Simulation summary

orthorhombic GeS by HSE06 → calculated smallest direct band-gap energy Eg,dir 1.56 eV, calculated energy gap including spin-orbit interaction 0.92 eV; vs experiment: smallest direct gap = 1.6 eV (single crystal, room-temperature absorption), band gap = 1.8 eV (300 K)